DFT results

Formula  Symmetry  System  lab value  Method  Result
TiZrO₄  P-4m2  at 5 GPa  TiZrO4 (alloy, Pbcn) at ambient pressure: band gap 3.65 eV (diffuse reflectance at room temperature)  r2SCAN0  computed direct gap Eg,dir 5.068 eV
AlIn₂N₂As  P3m1  -  -  GGA-PBEsol  average DOS within approximately ±0.2 eV of the Fermi level 0.223 states/eV per atom